Calculated properties

SnO2 (space group P3121), (0001) surface, 10.4 Å film; DFT (PBE); ionization energy: 7.48 eV; vs measured: SnO2 (P42/mnm): ionisation energy = 7.9 eV
PbSi₂Ge₃ (space group F222); DFT (PBE); lattice constant a: 5.819 Å; lattice constant b: 5.820 Å; lattice constant c: 17.90 Å; density: 5.273 g/cm³; mean distance to the nearest neighbour: 2.502 Å; mean distance from Pb to its 4 nearest neighbours: 2.708 Å
ordered Sc₀.₅Al₀.₅N (space group P4̄m2); MS2; highest zone-centre vibration of the computed cell: 664.4 cm⁻¹; energy of mixing from AlN and ScN in the F-43m structure: 125.7 meV/atom
ZrTaN₂ (space group P6̄m2), (112̄0)-oriented surface, 6.1 Å film; DFT (PBE); work function: 3.82 eV
Na₂ZnGeO₄ (space group C2/m), (010)-oriented surface, 7.6 Å film; DFT (PBE); electron affinity: 2.99 eV
ordered ZnS₀.₅Se₀.₅ (space group R3m), neutral selenium vacancy (V_Se) (site 2 of 2), 32-atom cell; HSE06@PBE; calculated widest gap near the Fermi level: 2.104 eV; calculated gap between filled and empty levels: 2.104 eV
InGaAl₄As₆ (space group P2), tin atom occupying an arsenic lattice site (Sn_As) (next to 4 Al), 1 in 12; DFT (LDA) (remark: doubtful); net spin moment of the cell: 0.000 μB; largest spin moment on one atom: 0.000 μB
Sb2SeTe2 (space group R3m), sheet, 3 layers; PBEsol+D3(BJ) (remark: doubtful); ionization energy: 4.33 eV
demicheleite-(I) (BiSI) (space group Pnma), (010) surface, 6.2 Å film; LAK (remark: doubtful: it includes the strain energy of another functional's geometry); surface energy: 0.40 J/m2
TaWSe₄, iron atom occupying a tantalum lattice site (Fe_Ta) in a sheet, 1 in 6; DFT (PBE); substitution energy: 1.45 eV
spinel CdGa₂O₄ (space group Fd3̄m), neutral gallium-on-cadmium antisite defect (Ga_Cd), 28-atom cell, from the pure elements; AM05 (remark: doubtful: it includes the strain energy of another functional's geometry); defect formation energy: -0.46 eV
In2NAs (space group R3m); DFT (PBEsol); volume: 21.2 Å³/atom
Ga4Al2P3As3 (space group P3m1), neutral P-on-As antisite (site 3 of 3), 36-atom cell; DFT (PBEsol); calculated widest gap near the Fermi level: 0.839 eV; calculated gap between filled and empty levels: 0.839 eV
H₂CoO₂ (space group P3̄m1), isolated sheet, 2 layers; rev-vdW-DF2; height between the outermost atoms: 8.731 Å; mean spacing of the layers: 4.636 Å
Mn2NF (space group R-3m), Cl substituting for F, 1 in 7; DFT (PBE) (remark: not the ground state); lattice constant a: 3.095 Å; lattice constant c: 16.45 Å; mean distance from the doped site to its 6 nearest neighbours: 2.682 Å; change in volume per atom: 6.814 %
AuCuSn2 (space group Imm2); MACE-MPA-0 (machine-learned potential) (remark: without LO-TO splitting); top optical phonon: 190 cm-1
Au2CdHfSn2 (space group R3m), (11-20) surface, 4.6 Å film; DFT (PBE); surface energy: 0.85 J/m2
AuCuSb₂ (space group P3̄m1), (101̄0)-oriented surface, 14.9 Å film; PBE+D3(BJ); work function: 4.37 eV
MoReS₃Te (space group P3m1), neutral rhenium interstitial (Reᵢ), 24-atom cell; DFT (PBEsol); density of states within about 0.4 eV of the Fermi level: 0.247 states/eV per atom
Na₂Au₃ (space group Immm); DFT (PBE); energy of formation: -0.34 eV/atom
ZnGePAs (space group R3m); SevenNet-0 (machine-learned potential); lowest optical phonon at the zone centre (negative if imaginary): 61.30 cm⁻¹
Hf₃CN₂ (space group P6₃22), (101̄0)-oriented surface, 14.2 Å film; DFT (r2SCAN) (remark: doubtful: it includes the strain energy of another functional's geometry); surface energy: 3.27 J/m2
ordered Ga₀.₂Al₀.₈As₀.₈Sb₀.₂ (space group R3m), neutral gallium interstitial (Gaᵢ), 40-atom cell; DFT (PBEsol); largest shift of a host atom: 0.143 Å
ordered Hg₀.₂₅Zn₀.₇₅S (space group P3m1), (112̄0)-oriented surface, 7.7 Å film; DFT (PBEsol); ionization energy: 5.96 eV
YAl3N4 (space group Cmmm); DFT (PBEsol); volume: 9.9 Å³/atom
ordered Sn₀.₂₅Ge₀.₇₅ (space group P3m1), neutral interstitial hydrogen atom (Hᵢ), 32-atom cell, Sn-rich; DFT (LDA); defect formation energy: 0.89 eV
ordered Ge₀.₂Si₀.₈ (space group C2/m); DFT (PBE); energy of formation: 0.01 eV/atom
ordered TlCl₀.₅I₀.₅ (space group Amm2), isolated sheet, 1 layer; DFT (PBEsol) (remark: doubtful); ionization energy: 4.94 eV
Na₂TaAsO₆ (space group R3̄); MACE-MPA-0 (machine-learned potential); energy of formation: -2.15 eV/atom
ordered W₀.₂₅Mo₀.₇₅Se₀.₅Te₁.₅ (space group Imm2), phosphorus atom occupying a selenium lattice site (P_Se), 1 in 4; r2SCAN+rVV10 (remark: doubtful: it includes the strain energy of another functional's geometry); substitution energy: 1.12 eV
3R-WS₂ (space group R3m), isolated sheet, 3 layers; DFT (LDA) (remark: doubtful); ionization energy: 5.25 eV; vs measured: WS2 (R3m): ionisation energy = 5.74 eV (film, 1 layer)
Ta₂O₅ (space group Pbam), neutral oxygen vacancy (V_O) (site 1 of 3), 28-atom cell, Ta-rich; DFT (PBEsol); defect formation energy: 2.15 eV